Simulation summary

Q: What does EAM (force field) give for Fe2Pt2Cu3Ni3 (space group Pm)?
A: The bulk modulus B is 150 GPa.

Q: What does HSE06 give for the Sb_Ir defect in A15 Nb3Ir (substitution level 1/8)?
A: The substitution energy is 1.47 eV.

Q: What does v2-sregTM give for the (010) surface of TiAl5 (space group C2/m) (12.8 Å film)?
A: The work function φ is 4.00 eV.

Q: What does SevenNet-l3i5+D3(BJ) (machine-learned potential) give for the Br_O defect (site 1 of 3) in monoclinic SO3 (space group #14) (substitution level 1/24)?
A: The substitution energy is 1.89 eV.

Q: What does r2SCAN give for La4Au3Cu (space group Pmm2)?
A: The a-axis length is 3.974 Å, the b-axis length is 4.775 Å, the length of lattice vector c is 11.44 Å, the crystallographic density Dx is 9.260 g/cc, the ⟨dNN⟩ is 3.093 Å and the average distance from Cu to its 9 nearest neighbors is 3.123 Å.

Task: estimate the PET-OMat-S+D3(BJ) (machine-learned potential) result for monoclinic W3Se5Te (space group #8).
Answer: bulk modulus B 53 GPa

Task: estimate the r2SCAN result for the neutral S_Se defect (site 3 of 4) in monoclinic Zn3SSe2 (space group #8) (36 atoms per supercell, pure elements as reference).
Answer: E_form -0.26 eV

Task: estimate the GW (G₀W₀@r2SCAN) result for BaGe3Se4 (space group Pm).
Answer: calculated VBM–CBM gap 0.89 eV

Q: What does LDA give for triclinic Ca4Cu (space group #2)?
A: The near-Fermi-level density of states (DOS, window half-width ≈ 0.4 eV) is 1.024 states/eV per atom.

Task: estimate the r2SCAN+D3(BJ) result for the Cl_Se defect (6-fold site) in paraguanajuatite (Bi2Se3) (substitution level 1/21).
Answer: a-axis length 4.182 Å, length of lattice vector c 28.96 Å, ⟨d⟩ from the doped site to its 6 NNs 3.158 Å and ΔV/V (per-atom volumes) 0.747 %

Q: What does r2SCAN give for the neutral V_Zr defect (12-fold site) in monoclinic Zr3Ni2Si4 (space group #12) (27 atoms per supercell, pure elements as reference)?
A: The E_form is 4.14 eV.

Task: estimate the PET-OMat-S (machine-learned potential) result for the neutral V_Ti defect in monoclinic MgLu2TiO6 (space group #14) (40 atoms per supercell, pure elements as reference).
Answer: E_form 14.73 eV

Q: What does HSE06 give for the (100) surface of Rb2NiAs2 (space group Cmcm) (13.5 Å film)?
A: The electron affinity is 2.11 eV.

Task: estimate the PET-OMAD-S (machine-learned potential) result for tetragonal BaYBi(100) (space group #139) (9.8 Å thick film).
Answer: surface energy per unit area 0.58 J/m^2

Q: What does r2SCAN give for rhombohedral ZnInAsSe(11-20) (space group #160) (8.3 Å thick film)?
A: The electron affinity is 3.88 eV.

Q: What does HISS give for tetragonal TaFePt2(100) (space group #139) (7.7 Å thick film) (remark: doubtful)?
A: The work function φ is 4.96 eV.

Task: estimate the optB88-vdW result for CdZn4S5 (space group Cm).
Answer: calculated largest energy gap near the Fermi level 1.726 eV and calculated E_LUMO − E_HOMO 1.726 eV
In the lab, CdZn4S5 (alloy, F-43m) shows a band gap of 3.25 eV (film, 190 nm, optical absorption).

Task: estimate the OFR2 result for trigonal W2V2S7Se (space group #156).
Answer: near-Fermi-level density of states (DOS, window half-width ≈ 0.4 eV) 0.179 states/eV per atom, near-EF spin polarization -42.57 % and largest on-site spin moment 0.934 μB

Task: estimate the PBE0 result for monoclinic MgCd3Te4 (space group #8).
Answer: calculated largest energy gap near the Fermi level 2.539 eV and calculated E_LUMO − E_HOMO 2.539 eV

Q: What does r2SCAN+D3(BJ)-ATM give for the Zn_Ga defect in monoclinic CuGaW2O8 (space group #15) (substitution level 1/4)?
A: The net spin magnetization integrated over the cell is 1 μB and the largest on-site spin moment is 0.275 μB.

Q: What does HSE06 give for rhombohedral YNi4GaAl2(11-20) (space group #166) (8.0 Å thick film)?
A: The calculated VBM–CBM gap is 0.00 eV.

Task: estimate the HSE06 result for orthorhombic WIrCo2(110) (space group #63) (9.1 Å thick film).
Answer: calculated VBM–CBM gap 0.00 eV

Task: estimate the r2SCAN result for the Se_Te defect in trigonal Mg2Cd2S3Te (space group #156) (substitution level 1/4).
Answer: substitution energy -0.79 eV

Q: What does PBEsol give for the neutral Co_Ni defect in tetragonal NiCo2O4 (space group #141) (28-atom simulation cell)?
A: The near-Fermi-level density of states (DOS, window half-width ≈ 0.4 eV) is 0.606 states/eV per atom, the near-EF spin polarization is -53.88 %, the net spin magnetization integrated over the cell is 9 μB and the largest on-site spin moment is 2.198 μB.